Calculated properties

compound; symmetry; case; theory; result; observed
Co2Cu2AsSb; No. 99; under uniaxial strain of -0.75% in the [110] direction; DFT (PBE); "unit cell dimension a 3.853 Å; c 5.870 Å; ρ_calc 8.417 g/cm³; ⟨dNN⟩ 2.479 Å; minimum first-shell distance around Cu 2.532 Å; longest Cu–X distance (X = first-shell neighbor) 2.744 Å"; -
ordered Si0.5Ge0.375Sn0.125; No. 160; -; DFT (PBE); "unit cell dimension a 4.043 Å; c 39.63 Å; ρ_calc 3.987 g/cm³; ⟨dNN⟩ 2.426 Å"; -
NaFeF3; Cmcm; spins ferromagnetic; DFT (PBEsol); "unit cell dimension a 2.923 Å; b lattice parameter 10.47 Å; c 7.454 Å; ρ_calc 3.955 g/cm³; ⟨dNN⟩ 2.105 Å"; NaFeF3 (Cmcm): a = 3.138, b = 10.209, c = 7.459 Å (300 K, diffraction, on the paper's own axes)
Cd5Pt5Sr2; No. 187; -; DFT (PBE); "unit cell dimension a 5.692 Å; c 9.244 Å; ρ_calc 10.97 g/cm³; ⟨dNN⟩ 2.877 Å"; -
ordered Ga1.5Al0.5O3; No. 8; +3% biaxial strain parallel to (001); DFT (PBE); "unit cell dimension a 12.68 Å; b lattice parameter 3.131 Å; c 5.764 Å; ρ_calc 4.980 g/cm³; ⟨dNN⟩ 1.895 Å; minimum first-shell distance around O 1.859 Å"; -
NbMoCN; No. 160; 12 GPa; DFT (PBE); "unit cell dimension a 3.102 Å; c 15.07 Å; ρ_calc 8.526 g/cm³; ⟨dNN⟩ 2.125 Å; minimum first-shell distance around Nb 2.168 Å; longest Nb–X distance (X = first-shell neighbor) 2.191 Å"; -
Ni6Pt7Co; No. 12; -; DFT-LDA; "unit cell dimension a 8.030 Å; b lattice parameter 3.764 Å; c 11.84 Å; ρ_calc 16.77 g/cm³; ⟨dNN⟩ 2.577 Å; angle β between the conventional lattice vectors a and c 100.6 degrees"; -
rock-salt PbSe; Fm-3m; -; r2SCAN meta-GGA; "unit cell dimension a 6.179 Å; ρ_calc 8.059 g/cm³; ⟨dNN⟩ 3.089 Å"; a = 6.124 Å (halite, 298 K), density = 8.15 g/cm³ (300 K)
SnTiPb2O6; No. 99; under uniaxial strain of +1% in the [110] direction; rVV10; "unit cell dimension a 3.931 Å; c 9.316 Å; ρ_calc 7.809 g/cm³; ⟨dNN⟩ 2.073 Å; minimum first-shell distance around Sn 1.976 Å; longest Sn–X distance (X = first-shell neighbor) 2.079 Å"; -
ordered InTe0.5S0.5; No. 166; -; DFT (PBEsol); "unit cell dimension a 4.162 Å; c 20.12 Å; ρ_calc 6.424 g/cm³; ⟨dNN⟩ 2.883 Å"; -
ordered TiSi0.5Ge0.5; No. 47; +1% biaxial strain parallel to (001); DFT (PBE); "unit cell dimension a 3.699 Å; b lattice parameter 3.821 Å; c 4.387 Å; ρ_calc 5.262 g/cm³; ⟨dNN⟩ 2.659 Å; minimum first-shell distance around Ge 2.659 Å"; -
ordered ZnS0.5Se0.5; No. 31; -0.8% biaxial strain parallel to (010); r2SCAN meta-GGA; "unit cell dimension a 3.869 Å; b lattice parameter 6.809 Å; c 6.351 Å; ρ_calc 4.799 g/cm³; ⟨dNN⟩ 2.356 Å; minimum first-shell distance around Zn 2.330 Å"; -
AlB5N6; No. 38; 2 GPa; rev-vdW-DF2; "unit cell dimension a 6.327 Å; b lattice parameter 2.588 Å; c 13.75 Å; ρ_calc 2.434 g/cm³; ⟨dNN⟩ 1.475 Å; minimum first-shell distance around Al 1.670 Å"; -
ordered Cd0.75Hg0.25Te; No. 8; -1% biaxial strain parallel to (010); DFT (PBEsol); "unit cell dimension a 16.85 Å; b lattice parameter 4.642 Å; c 7.863 Å; ρ_calc 6.397 g/cm³; ⟨dNN⟩ 2.801 Å; minimum first-shell distance around Te 2.798 Å"; -
CuPt-ordered InP0.5As0.5; No. 160; +2% biaxial strain parallel to (0001); DFT (PBEsol); "unit cell dimension a 4.307 Å; c 20.45 Å; ρ_calc 5.088 g/cm³; ⟨dNN⟩ 2.583 Å; minimum first-shell distance around In 2.550 Å; longest In–X distance (X = first-shell neighbor) 2.634 Å"; -
FeInLi2O4; No. 119; -; DFT-LDA; "unit cell dimension a 4.097 Å; c 8.870 Å; ρ_calc 5.545 g/cm³; ⟨dNN⟩ 2.003 Å; minimum first-shell distance around Li 2.049 Å; longest Li–X distance (X = first-shell neighbor) 2.244 Å"; -
W3Nb; No. 65; -; DFT (PBEsol); "unit cell dimension a 3.174 Å; b lattice parameter 4.489 Å; c 9.015 Å; ρ_calc 16.66 g/cm³; ⟨dNN⟩ 2.726 Å; minimum first-shell distance around Nb 2.749 Å"; -
Ga6N5P; No. 8; under uniaxial strain of +3% in the [010] direction; DFT (PBEsol); "unit cell dimension a 17.00 Å; b lattice parameter 3.378 Å; c 5.347 Å; ρ_calc 5.617 g/cm³; ⟨dNN⟩ 1.981 Å; minimum first-shell distance around P 2.224 Å"; -
Ti2AlC MAX phase; P63/mmc; at 6 GPa; DFT (PBE); "unit cell dimension a 3.027 Å; c 13.54 Å; ρ_calc 4.163 g/cm³; ⟨dNN⟩ 2.277 Å; minimum first-shell distance around Al 2.841 Å; longest Al–X distance (X = first-shell neighbor) 3.027 Å"; "Ti2AlC (MAX phase, P63/mmc) at ambient pressure: a = 3.04, c = 13.6 Å; Ti2AlC (P63/mmc) at ambient pressure: density = 4.11 g/cm³ (theoretical density from lattice parameters)"
Al3Ga3NP5; No. 8; -; DFT (PBE); "unit cell dimension a 14.01 Å; b lattice parameter 3.787 Å; c 8.995 Å; ρ_calc 3.322 g/cm³; ⟨dNN⟩ 2.233 Å; angle β between the conventional lattice vectors a and c 105.9 degrees"; -
SnMgSeTe; No. 123; under uniaxial strain of +1.5% in the [110] direction; DFT (PBE); "unit cell dimension a 4.251 Å; c 6.097 Å; ρ_calc 5.269 g/cm³; ⟨dNN⟩ 2.979 Å; minimum first-shell distance around Mg 2.979 Å; longest Mg–X distance (X = first-shell neighbor) 3.048 Å"; -
ordered NaIn0.5Ga0.5; No. 216; -; DFT (PBEsol); "unit cell dimension a 7.079 Å; ρ_calc 4.317 g/cm³; ⟨dNN⟩ 3.065 Å"; -
Al2GaGd5; No. 140; -; PBE+U; "unit cell dimension a 7.796 Å; c 14.44 Å"; -
SnPd3; No. 187; -; DFT-LDA; "unit cell dimension a 3.004 Å; c 8.287 Å; ρ_calc 11.23 g/cm³; ⟨dNN⟩ 2.685 Å; minimum first-shell distance around Pd 2.667 Å; longest Pd–X distance (X = first-shell neighbor) 3.004 Å"; -
Al2GaInN4; No. 8; -; DFT (PBEsol); "unit cell dimension a 11.88 Å; b lattice parameter 3.226 Å; c 5.605 Å; ρ_calc 5.154 g/cm³; ⟨dNN⟩ 1.928 Å; angle β between the conventional lattice vectors a and c 117.9 degrees"; -
Sr2TiVTe6; P-3m1; -; DFT (PBEsol); "unit cell dimension a 7.447 Å; c 5.999 Å; ρ_calc 5.991 g/cm³; ⟨dNN⟩ 2.885 Å"; -
In4TeSeS2; No. 156; -; PBE+D3(BJ); "unit cell dimension a 4.037 Å; c 16.53 Å; ρ_calc 5.195 g/cm³; ⟨dNN⟩ 2.650 Å; minimum first-shell distance around S 2.577 Å; longest S–X distance (X = first-shell neighbor) 2.578 Å"; -
vanadium(III) oxyfluoride; No. 14; under uniaxial strain of -0.5% in the [001] direction; DFT (PBEsol); "unit cell dimension a 5.071 Å; b lattice parameter 4.846 Å; c 4.962 Å; ρ_calc 4.777 g/cm³; ⟨dNN⟩ 2.012 Å; minimum first-shell distance around O 1.987 Å"; unstrained VOF (rutile, P42/mnm): density = 4.41 g/cm³ (X-ray density, X-ray cell)
ordered Ta0.4Nb0.6N; No. 166; -; r2SCAN meta-GGA; "unit cell dimension a 3.119 Å; c 38.22 Å; ρ_calc 10.99 g/cm³; ⟨dNN⟩ 2.192 Å"; -
NaAgSe; P4/nmm; -0.75% biaxial strain in the (001) plane; DFT-LDA; "unit cell dimension a 4.100 Å; c 7.143 Å; ρ_calc 5.804 g/cm³; ⟨dNN⟩ 2.788 Å; minimum first-shell distance around Ag 2.727 Å; longest Ag–X distance (X = first-shell neighbor) 3.183 Å"; -
BiSb3Se3Te3; No. 160; -; PBE+D3(BJ); "unit cell dimension a 4.177 Å; c 57.92 Å; ρ_calc 6.796 g/cm³; ⟨dNN⟩ 2.945 Å"; -
L11 CuNi; -; -; DFT (PBEsol); "unit cell dimension a 2.473 Å; c 12.20 Å; ρ_calc 9.422 g/cm³; ⟨dNN⟩ 2.473 Å; minimum first-shell distance around Cu 2.473 Å; longest Cu–X distance (X = first-shell neighbor) 2.485 Å"; -